Task: estimate the DFT (PBEsol) result for Ta_Sn in Ba₂SnTiO₆ (Fm-3m, No. 225) (site fraction 1/4) (remark: doubtful).
Answer: total spin moment per cell 0.214 μ_B and largest atomic spin magnetic moment 0.052 μ_B

Q: What does optB88-vdW give for Sn2WMoS8 (Pmm2)?
A: The DOS within ~0.4 eV of EF is 0.372 states/eV per atom.

Task: estimate the PET-OMat-S (machine-learned potential) result for CoAl₂ (P-3m1, No. 164) (remark: without LO-TO splitting).
Answer: highest Γ-point phonon frequency 344 cm-1

Task: estimate the DFT (PBEsol) result for Mo₂As₂O (R-3m, No. 166).
Answer: a-axis lattice constant 4.228 angstrom, c lattice constant 18.94 angstrom, crystallographic density Dx 6.077 g/cm³, average nearest-neighbor distance 2.109 angstrom and minimum atomic pair distance r_min 1.886 angstrom

Q: What does DFT-LDA give for the (001) surface of CoNiSi4 (C2/m) (6.4 Å film) (remark: doubtful: it includes the strain energy of another functional's geometry)?
A: The E_surf is 2.2 J/m^2.

In the lab, undoped Bi2Te1.5S1.5 (alloy, R-3m) shows a band gap of 0.2 eV (ARPES at 10-80 K).
Q: What does PBEsol0 give for neutral v_Bi (site 1 of 2) in Bi₄S₃Te₃ (P-1, No. 2) (supercell size: 30 atoms) (remark: doubtful)?
A: The theoretical largest gap near EF is 1.121 eV.

Task: estimate the hybrid DFT (HSE06) result for a 2D form of Sn₂Ge₆S₃Se₅.
Answer: electron affinity 3.5 eV

In experiments on Tl3AsSe3 (R3m), the band gap is 1.3 eV.
Task: estimate the DFT (r2SCAN) result for Tl3AsSe3 (R3m).
Answer: theoretical largest gap near EF 1.014 eV and theoretical HOMO-LUMO gap 1.014 eV

Q: What does DFT (PBEsol) give for neutral v_Co in cobaltous fluoride (P4₂/mnm, No. 136) (supercell size: 24 atoms) (remark: doubtful)?
A: The total spin moment per cell is 19 μ_B.

Q: What does DFT (PBE) give for the (001) facet of FeTi₂S₂Se₂ (C2/m, No. 12) (slab thickness = 15.7 Å) (remark: doubtful)?
A: The vacuum work function is 4.8 eV.

Q: What does DFT (PBEsol) give for a (001) slab of Ti₂Zn (around 11 angstroms thick, outermost titanium swapped out for zirconium)?
A: The DOS within ~0.2 eV of EF is 0.944 states/eV per atom.

Q: What does DFT (PBEsol) give for the (001) facet of elemental iron (Fm-3m, No. 225) (slab thickness = 8.5 Å) (remark: doubtful)?
A: The average nearest-neighbor distance is 2.406 angstrom, the geometric slab thickness excluding atomic radii is 7.343 angstrom and the minimum atomic pair distance r_min is 2.406 angstrom.